DFT results

When W2Al (No. 69) is calculated with PBEsol, the compression modulus is 233 GPa.
We ran PBEsol on rocksalt indium mononitride (No. 225) (at the lattice parameters of HfN) (remark: doubtful) and found that its compression modulus is 270 GPa. In the lab, unstrained InN (Fm-3m) shows a bulk modulus of 170 GPa.
We ran PET-OMat-S (machine-learned potential) on Tl2Te5 (I4/m) and found that its compression modulus is 18 GPa.
We ran LDA on zinc-blende ZnSe (F-43m) and found that its compression modulus is 72 GPa. In experiments on ZnSe (F-43m), the bulk modulus is 64.57 GPa.
We ran PET-OMat-S (machine-learned potential) on InAl3N2P2 (Pm) and found that its compression modulus is 108 GPa.
We ran MACE-MPA-0 (machine-learned potential) on HfAlCrN3 (No. 107) and found that its compression modulus is 237 GPa.
When Sn2GeSi (P3m1) is calculated with GFN1-xTB (tight binding), the compression modulus is 65 GPa.
When In2Sc2YN5 (No. 65) is calculated with SevenNet-l3i5 (machine-learned potential), the compression modulus is 166 GPa.
We ran PET-OMat-S (machine-learned potential) on InGaN2 (No. 166) and found that its compression modulus is 173 GPa.
We ran PET-OMAD-S (machine-learned potential) on MoTiN2 (No. 187) and found that its compression modulus is 253 GPa.
We ran GFN1-xTB (tight binding) on Al3PAs2 (No. 20) and found that its compression modulus is 68 GPa.
When GeSSe (No. 156) is calculated with PET-MAD-S 1.6+D3(BJ) (machine-learned potential), the compression modulus is 40 GPa.
When Sc2Al2C2Sn (R3m) is calculated with SevenNet-0 (machine-learned potential), the compression modulus is 84 GPa.
We ran PBE on VZrSr2O6 (No. 123) and found that its compression modulus is 163 GPa.
We ran PBE on Fe3LaSi2 (No. 191) (remark: not the ground state) and found that its compression modulus is 133 GPa.
We ran vdW-DF-cx on Ir3Ta (No. 221) (at the lattice parameters of FeIr3) and found that its compression modulus is 518 GPa.
When Ni3PdSiGe3 (No. 6) is calculated with SevenNet-0 (machine-learned potential), the compression modulus is 139 GPa.
When PbSe (lead monoselenide) (No. 225) (at the lattice parameters of PbS) is calculated with LDA, the compression modulus is 89 GPa. Measurements on unstrained PbSe (Fm-3m) find a bulk modulus of 54.1 GPa.
We ran optB86b-vdW on SnCa3O (No. 221) (at the lattice parameters of Sr3SnO) and found that its compression modulus is 22 GPa.
When Ni4Co2FeMn (No. 25) is calculated with MACE-MPA-0 (machine-learned potential), the compression modulus is 182 GPa.
When NbHfO4 (No. 14) is calculated with SevenNet-0 (machine-learned potential), the compression modulus is 204 GPa.
We ran PET-MAD-S 1.6 (machine-learned potential) on AlHf4N3 (No. 194) and found that its compression modulus is 179 GPa.
We ran PET-OMat-S (machine-learned potential) on K2GeBr6 (No. 14) and found that its compression modulus is 8 GPa.
We ran MACE-MPA-0 (machine-learned potential) on CrMo2WN4 (No. 156) and found that its compression modulus is 409 GPa.